DFT results

Ca2NH [P-3m1], +3% shear strain between [11-20] and [1-100] / PET-OMAD-S (machine-learned potential) / ΔE vs. the undeformed cell: 1.828 meV per atom / τ_shear: 1.266 GPa
Hg3SeTe2 [#164], constrained to the Pb3SeTe2 lattice / MACE-MPA-0 (machine-learned potential) (remark: without LO-TO splitting) / highest-frequency Γ mode without LO–TO splitting: 57 cm^-1
HfZrO4 [Pban] / HSE06@PBE / calculated band-gap energy: 6.25 eV
Hf3SiO8 [#42], constrained to the Hf3TiO8 lattice / DFT (PBE) / directionally averaged hole effective mass (harmonic mean): 2.102 m0
Zr3O [#182], ε_[11-20] = -1%, uniaxial / DFT (PBEsol) / mean atomic volume: 17.4 Å³ per atom; vs experimental value: unstrained Zr3O (R-3c): volume = 17.83 Å³/atom (diffraction)
zinc-blende GaN, (001) in-plane biaxial strain of +1.5% / PBE+D3(BJ) / ⟨ε_∞⟩: 6.230 / static refractive index n(0) averaged over directions: 2.496; vs experimental value: unstrained GaN (cubic, F-43m): refractive index = 2.398 (at 589 nm); unstrained GaN (zinc blende, F-43m): electronic permittivity = 5.35 (single crystal, 300 K)
α-PbO2-type TiO2, (010) in-plane biaxial strain of -3% / vdW-DF-cx / directionally averaged hole effective mass (harmonic mean): 1.106 m0 / ΔE vs. the undeformed cell: 20.95 meV per atom / mean in-plane stress (negative in compression): -10.78 GPa; vs experimental value: unstrained TiO2 (anatase, I41/amd): hole mass = 0.8 m_e (298 K)
LuInGaAlO6 [#8] / DFT (PBE) / CBM effective mass: 0.29 m0
Mg2CdZnO4 [#6], under +3.38% shear between [001] and [010] / mBJ / CBM effective mass: 0.40 m0
NbN [Fm-3m], at 10 GPa / r2SCAN meta-GGA / mean atomic volume: 10.7 Å³ per atom; vs experimental value: NbN (Fm-3m) at ambient pressure: volume = 10.47 Å³/atom (diffraction)
W3MoS6Te2 [#6] / r²SCAN+D3(BJ) / CBM effective mass: 0.64 m0
Heusler TiFe2Sn [#225], under +1.12% shear between [001] and [110] / DFT (PBE) / ΔE vs. the undeformed cell: 0.572 meV per atom / τ_shear: 1.197 GPa
Ge2BiSbTe5 [#160] / rev-vdW-DF2 / mean atomic volume: 31.3 Å³ per atom
CdHgZn2S4 [#8] / DFT (PBE) (remark: doubtful) / ⟨ε_∞⟩: 6.960 / static refractive index n(0) averaged over directions: 2.638
hexagonal close-packed Nb / r2SCAN meta-GGA / density of states N(E) averaged over approximately E_F ± 0.2 eV: 1.318 states/eV per atom / average electron speed at the Fermi level: 5.128 10⁵ m/s
In4Ga2P3As3 [#8] / PET-OMAD-S (machine-learned potential) / formation energy per atom: -0.23 eV/atom